Computed values

Compound & Space group & experiment & Method & Volume [A^3/atom] \\
\hline
CsCuO & #63 & volume 25.60 Å³/atom (diffraction) & DFT (r2SCAN) & 26.1 \\
Heusler Au2ZrIn & Fm-3m & volume 19.05 Å³/atom (diffraction) & DFT-PBEsol & 18.9 \\
N6Ta3Y & #11 & - & DFT (r2SCAN) & 10.7 \\
stannite Cu2HgSiTe4 & #121 & - & DFT (r2SCAN) & 28.0 \\